ZnHgSeTe in R3m by PET-MAD-S 1.6+D3(BJ) (machine-learned potential) -> formation energy -0.4 eV per atom
NbO2, sheet, under +1% of biaxial strain in its plane by DFT (r2SCAN) -> work function 7.2 eV
tin silicide (SnSi2) in P3m1, no. 156 by hybrid DFT (HSE06) -> calculated widest gap near the Fermi level 0.603 eV, calculated gap between filled and empty levels 0.603 eV
SiC(11-20) in P-6m2, no. 187, 6.2 Å thick film by vdW-DF -> electron affinity 4.4 eV; vs measured: SiC (6H, P63mc): electron affinity 3.45 eV
titanium tungsten molybdenum silicide (Ti2WMoSi4) in Pmm2, no. 25, substitutional antimony impurity at the silicon site (next to 2 Mo, 6 Si, 3 Ti and 1 W), Sb doping level: 12.5% by DFT (r2SCAN) -> density of states within about 0.4 eV of the Fermi level 0.486 states/eV per atom
tetragonal PbTiO3 in P4mm by PBEsol0 -> calculated widest gap near the Fermi level 3.605 eV, calculated gap between filled and empty levels 3.605 eV
WPCl, neutral antisite tungsten on the phosphorus sublattice in a sheet, 36-atom simulation cell by DFT (PBEsol) -> height between the outermost atoms 3.535 Å, mean outward shift of the defect site's first shell of neighbours -0.008 Å, largest shift of a host atom 0.134 Å
GeSb2Te4 in R3m, no. 160, neutral vacancy on the tellurium sublattice (next to 3 Sb), 28 atoms per supercell, pure elements as reference by optB88-vdW -> formation energy 1.5 eV
LuN in Fm-3m, (001) surface, 4.7 Å film by DFT (PBE) -> mean distance to the nearest neighbour 2.208 Å, distance between the film's outermost nuclei 2.246 Å, shortest distance between two atoms 2.208 Å
GaAlO3 in R-3 by PBE+D3(BJ) -> calculated band gap 3.7 eV; vs measured: GaAlO3 (alloy, R-3c): band gap 6.45 eV (film, XPS energy-loss onset)
NbMo5 in Cmmm, (010) surface, 20.0 Å film by DFT (PBE) -> work function 4.2 eV
indium aluminum gallium selenide (In4AlGaSe6), 2D form by DFT (PBEsol) -> mean distance to the nearest neighbour 2.534 Å, height between the outermost atoms 5.381 Å, lattice constant a 3.897 Å, lattice constant b 20.30 Å, mean distance from Ga to its 4 nearest neighbours 2.502 Å, mean distance from Al to its 4 nearest neighbours 2.501 Å